DFT (PBEsol) gives C54 TiGe2 in Fddd (-1% biaxial strain in the (100) plane) a cell volume per atom of 15.3 Å^3/atom. As measured, unstrained TiGe2 (Fddd) has a volume of 15.97 Å³/atom (diffraction).

SevenNet-0+D3(BJ) (machine-learned potential) predicts that monoclinic InNbO₄ has an E_f of -2.24 eV/atom.

hybrid DFT (HSE06) gives Cu2 In1 Pd4 Sn1 in Cmmm an electronic density of states near the Fermi level (within about 0.4 eV) of 0.262 states/eV per atom, a G_Hill of 50.32 GPa, an isotropic Young's modulus in the Voigt–Reuss–Hill (VRH) scheme of 135.6 GPa, a maximum phonon frequency at Γ (simulation cell) of 206.3 cm^-1, a mixing energy relative to Pd₂CuIn and Pd₂CuSn in the I4/mmm structure of -5.778 meV per atom and an isotropic Poisson ratio (VRH) of 0.347.

DFT (PBEsol) predicts that Li1 Mo1 Na1 O4 in I4̄ has a G_Hill of 8.05 GPa, an isotropic Young's modulus in the Voigt–Reuss–Hill (VRH) scheme of 22.16 GPa, an elastic constant C11 of 38.63 GPa, an elastic constant C12 of 23.48 GPa and an elastic constant C13 of 27.11 GPa.

optPBE-vdW predicts that ordered CdS₀.₂₅Te₀.₇₅ in Pmn2₁ has an E_f of -0.49 eV/atom.

DFT (r2SCAN) gives La2 Ni2 Zn1 in Immm a cell volume per atom of 20.3 Å^3/atom.

EAM (force field) gives Al1 Cu2 W1 in P4mm an elastic constant C44 of 61.37 GPa, an isotropic Poisson ratio (VRH) of 0.334, an isotropic aggregate V_P of 4.152 km s⁻¹, an isotropic aggregate V_S of 2.071 km s⁻¹ and a Debye temperature from elastic constants of 282.8 K.

DFT (r2SCAN) predicts that As1 Ba4 Ge1 in P4/mmm has a cell volume per atom of 41.7 Å^3/atom.

PBEsol+DMFT predicts that ordered Nb₃Mo₀.₅W₁.₅ in Amm2 has a largest persistent d-electron local moment in the paramagnet of 0.090 Bohr magnetons, a maximum equal-time d-shell moment of 1.744 Bohr magnetons and a mass enhancement m*/m of 1.062.

DFT (PBEsol) predicts that Al1 Na1 S2 in R3̄m has an E_f of -1.24 eV/atom.

rVV10 gives ordered Sn₂Se₀.₅S₂.₅ in Pm a cell volume per atom of 24.6 Å^3/atom.

DFT (r2SCAN) gives Mg1 O8 P4 in P1̄ (remark: doubtful: two programs disagree under PBEsol) an average electron effective mass of 8.66 m₀.

r2SCAN+D3(BJ) gives Co1 O8 Rh3 in R3̄m an electronic density of states near the Fermi level (within about 0.4 eV) of 0.702 states/eV per atom, a spin polarization near the Fermi level of -27.07 %, a maximum phonon frequency at Γ (simulation cell) of 554.5 cm^-1 and a largest local magnetic moment (spin contribution) of 0.499 Bohr magnetons.

hybrid DFT (HSE06) predicts that Ir (ε = -2.25% along [111], all other strain components zero) has an electronic density of states near the Fermi level (within about 0.2 eV) of 0.695 states/eV per atom and a mean Fermi speed of 9.810 10⁵ m/s.

DFT (PBEsol) predicts that Ag3 Zn2 in C2/m has an electronic density of states near the Fermi level (within about 0.4 eV) of 0.253 states/eV per atom and a maximum phonon frequency at Γ (simulation cell) of 191.4 cm^-1.

MACE-MPA-0 (machine-learned potential) predicts that HfZrMo2Ge2 in I4mm has a G_Hill of 53.95 GPa, an isotropic Young's modulus in the Voigt–Reuss–Hill (VRH) scheme of 146.1 GPa, an elastic constant C11 of 212.6 GPa, an elastic constant C12 of 195.1 GPa, an elastic constant C13 of 106.4 GPa and an elastic constant C33 of 267.4 GPa.

DFT (r2SCAN) predicts that B1 C1 Cs1 in P6̄m2 has an elastic constant C33 of 203.2 GPa, an elastic constant C44 of 39.33 GPa, an isotropic Poisson ratio (VRH) of 0.217, an isotropic aggregate V_P of 6.060 km s⁻¹, an isotropic aggregate V_S of 3.643 km s⁻¹ and a Debye temperature from elastic constants of 484.2 K.

r2SCAN+D3(BJ)-ATM gives Ca1 O2 in C2/c (remark: without LO-TO splitting) a highest optical phonon frequency at Γ of 897 cm^-1.

LAK predicts that alpha-Sn in Fd3̄m (biaxial ε_∥ = +1%, (110) plane) has an electronic density of states near the Fermi level (within about 0.2 eV) of 0.044 states/eV per atom, a strain energy per atom of 1.821 meV per atom and a direction-averaged in-plane stress σ_ip (positive for tension) of 0.739 GPa.

r2SCAN+D3(BJ) gives Br1 Hf1 I1 Se2 in C2 a cell volume per atom of 30.2 Å^3/atom.

BLYP predicts that Te2 Tl1 Y1 in R3m has a hole effective mass (harmonic mean over directions) of 0.290 m₀.

DFT (r2SCAN) predicts that Lu4 O4 S3 in Amm2 has a hole effective mass (harmonic mean over directions) of 0.777 m₀.

DFT (PBEsol) predicts that O8 P2 Sr1 Zr1 in P3̄ has a hole effective mass (harmonic mean over directions) of 2.206 m₀, a G_Hill of 40.95 GPa, an isotropic Young's modulus in the Voigt–Reuss–Hill (VRH) scheme of 102.8 GPa, an elastic constant C11 of 152.5 GPa and an elastic constant C12 of 65.55 GPa.

DFT (r2SCAN) predicts that VFe4Pd in F-43m (on the lattice of NbFe4Pd) (remark: doubtful) has an electronic density of states near the Fermi level (within about 0.2 eV) of 0.601 states/eV per atom, a spin polarization near the Fermi level of -56.81 % and a largest local magnetic moment (spin contribution) of 2.792 Bohr magnetons.

PET-OMAD-S (machine-learned potential) gives ordered Ba₀.₂₅Ca₀.₇₅ZnGe in C2/m (uniaxial [001] strain of -1.6%) a strain energy per atom of 2.224 meV per atom and a stress along the uniaxial loading direction (positive for tension) of -1.873 GPa.

DFT (LDA) gives AgCuCdSnSe4 in I-4 a calculated E_g of 0.00 eV.

MACE-MPA-0 (machine-learned potential) predicts that Cr4 Hf1 Nb1 in F4̄3m (+3% (110) biaxial strain, out-of-plane dimension fixed) (remark: without LO-TO splitting) has a highest optical phonon frequency at Γ of 262 cm^-1.

PET-OMat-S (machine-learned potential) predicts that A15 Zr3Au in Pm-3n has a cell volume per atom of 21.2 Å^3/atom. When it is measured, the volume is 20.64 Å³/atom (diffraction).

DFT (PBEsol) predicts that P1 S1 Sc2 in P4/mmm has a calculated E_g of 0.00 eV.

r2SCAN+rVV10 predicts that F6 Mn1 Sr1 in R3̄m has a cell volume per atom of 12.1 Å^3/atom.

DFT (PBEsol) predicts that As1 Br1 Cl1 Cu1 Li4 in Imm2 has an E_f of -0.93 eV/atom.

r2SCAN-L predicts that Al3 Cu1 Pt1 Ru1 in Pmm2 has an electronic density of states near the Fermi level (within about 0.2 eV) of 0.583 states/eV per atom.